Calculated properties

compound; symmetry; system; method; remark; result; experiment
ilmenite-type ZnGeO3; -; -; GGA-PBE; -; computed direct gap Eg,dir 2.266 eV; -
B1 PbSe; -; (110) surface plane, 17.6 Å film; DFT-LDA; -; E_vac − E_VBM 4.95 eV; -
MoP; P-6m2; -; GGA-PBE; -; E_form -0.68 eV per atom; -
SnHfSiO6; P2; -; GGA-PBE; -; CBM effective mass 0.80 m₀; -
WMoSe4; P-6m2; Cr substituting for Mo, 1 in 4; GGA-PBE; doubtful: it includes the strain energy of another functional's geometry; substitution energy 0.85 eV; -
BiSb3Te4Se2; -; two-dimensional crystal; DFT-LDA; -; computed E_gap 0.76 eV; -
LaLuO3; P3m1; -; SevenNet-l3i5 (machine-learned potential); -; E_form -3.47 eV per atom; -
CrTaO4; Cmmm; Sn substituting for Ta, under -3% of biaxial strain in the (001) plane ({001} on the underlying tetragonal axes), 1 in 4; GGA-PBEsol; -; computed energy gap between occupied and unoccupied states 0.000 eV; -
AuInTe2; R3m; (11-20) surface plane, 4.5 Å film; GGA-PBEsol; -; E_vac − E_VBM 5.33 eV; -
In2AlP3; Imm2; (100) surface, 8.1 Å film; PBE+D3(BJ); -; computed E_gap 1.43 eV; -
α-Sn; -; B substitutional, 1 in 32; GGA-PBEsol; -; electronic DOS in a window of about ±0.4 eV centered on the Fermi energy 0.117 states/eV per atom; -
HfGeO4; I41/a; (001) surface, 5.3 Å film; GGA-PBE; -; E_vac − E_VBM 7.36 eV; -
SnSi7; Fmm2; -; r²SCANh; -; computed E_gap 1.14 eV; -
NaBiS2; R-3m; (11-20) surface plane, 6.0 Å film; DFT-LDA; -; E_vac − E_VBM 4.73 eV; -
Ga2Al2P3Cl3; -; (100) slab, about 10 Å thick (on the ordered crystal's own axes), with N for the outermost P; HSE06@PBE; -; computed direct gap Eg,dir 3.043 eV; -
WSSe; R3m; two-dimensional crystal, 1 layer; HSE06@PBE; -; computed E_gap 2.36 eV; WSSe (R3m): optical gap 1.84 eV (film, 1 layer, photoluminescence band centre)
CdCl2; R-3m; two-dimensional crystal, 1 layer; HSE06@PBE; -; E_vac − E_VBM 8.92 eV; -
InGaAs2; Cm; S substituting for As (site 6 of 6), 16.7% S; r²SCAN; -; "lattice parameter a 21.33 Å; unit-cell edge length b 4.283 Å; cell parameter along the c axis 7.159 Å; average distance from the dopant site to its 4 nearest neighbors 2.537 Å; volumetric strain based on volume per atom 0.490 %"; -
CoPtSi2; P2_1; (001) surface plane, 4.7 Å film; GGA-PBE; -; surface energy σ 0.85 J m-2; -
Sb2Ge3O9; -; Si substituting for Ge in a sheet, 1 in 6; PBEsol+D3; -; E_vac − E_CBM 2.00 eV; -
HfZrS4; P2/m; sheet, 2 layers; PBE+D3(BJ); doubtful; CBM effective mass 0.42 m₀; -
ZrO2; Pnma; (010) surface plane, 6.0 Å film; GGA-PBEsol; -; E_vac − E_VBM 7.41 eV; -
InGa2Al2As5; R3m; Ge substituting for As (next to 4 Al), 20% Ge; GGA-PBEsol; -; computed energy gap between occupied and unoccupied states 0.000 eV; -
monoclinic CoGe; -; (110) surface plane, 3.6 Å film; RPBE; doubtful: it includes the strain energy of another functional's geometry; surface energy σ 1.34 J m-2; -